We ran r2SCAN on WPtBaO6 (space group P312) and found that its static permittivity is 14.3. When Be4Se3O (space group P-43m) is calculated with PET-OMat-S (machine-learned potential), the transverse speed of sound in a polycrystal is 4.009 km/s and the elastic Debye temperature is 543.3 K. We ran r²SCAN+SOC on GaMgY (space group P63mc) (4 GPa) and found that its volume is 21.3 Å³ per atom. Experiment gives GaMgY (P-62m) at ambient pressure a volume of 22.47 Å³/atom (293 K, diffraction). When A15 Mo3Pt (space group Pm-3n) is calculated with LDA, the density of states within about 0.4 eV of the Fermi level is 0.936 states/eV per atom. We ran PBEsol on In2Ba3P4 (space group C2/c) (remark: doubtful) and found that its mean electronic relative permittivity is 10.09 and its long-wavelength refractive index (mean over directions) is 3.177. We ran LDA on Al4AsSb3 (space group P3m1) and found that its transverse speed of sound in a polycrystal is 2.792 km/s and its elastic Debye temperature is 308.8 K. We ran r²SCAN+rVV10 on Nb2WC3 (space group Amm2) and found that its density of states within about 0.2 eV of the Fermi level is 0.571 states/eV per atom. We ran PBEsol on Pd2CuSn (space group I4/mmm) and found that its lowest optical phonon at the zone centre (negative if imaginary) is 96.87 cm⁻¹. When GaNi4Ta (space group F-43m) is calculated with r2SCAN, the calculated band gap is 0.00 eV. We ran rev-vdW-DF2 on Hf3S2Se2Te2 (space group P3m1) (under biaxial strain of -2.25% in the (0001) plane, other dimensions fixed) and found that its density of states within about 0.2 eV of the Fermi level is 0.241 states/eV per atom. We ran SevenNet-0 (machine-learned potential) on CsNCO (space group R3m) and found that its shear modulus (Hill average) is 3.21 GPa, its Young's modulus (Hill average) is 9.01 GPa, its elastic constant C11 is 19.18 GPa, its elastic constant C12 is 10.97 GPa, its elastic constant C13 is 13.75 GPa and its elastic constant C33 is 28.91 GPa. When L10 IrTa is calculated with r2SCAN, the density is 19.57 g/cm³, the mean distance to the nearest neighbour is 2.796 Å, the lattice constant a is 2.868 Å, the lattice constant c is 3.849 Å and the mean distance from the Ta site to its 12 nearest neighbours is 2.820 Å.